We ran LDA on Sn$_5$C$_4$Ge (R3m, No. 160) (at 15 GPa) and found that its atomic volume is 15.4 A^3/atom.

When hexagonal MoP (-1% biaxial strain in the (0001) plane) is calculated with SevenNet-0 (machine-learned potential), the atomic volume is 14.5 A^3/atom. As measured, unstrained MoP (P-6m2) has a volume of 14.35 Å³/atom (diffraction).